DFT results

According to r2SCAN+rVV10, sulvanite-type copper tantalum telluride has an E_f of -0.29 eV atom⁻¹.
At the r²SCAN level, Ba2 In2 Pd3 Pt1 Tl2 (Pm) shows an E_f of -0.60 eV atom⁻¹.
At the r2SCAN+rVV10 level, As1 S6 Ta3 (P6322) shows an E_f of -1.00 eV atom⁻¹.
According to r2SCAN+D4, zirconium(IV) telluride (P63mc) has an E_f of -1.06 eV atom⁻¹. Experimentally, ZrTe2 (P-3m1) has a formation enthalpy of -294.1 kJ/mol (powder, 298.15 K, fluorine combustion calorimetry).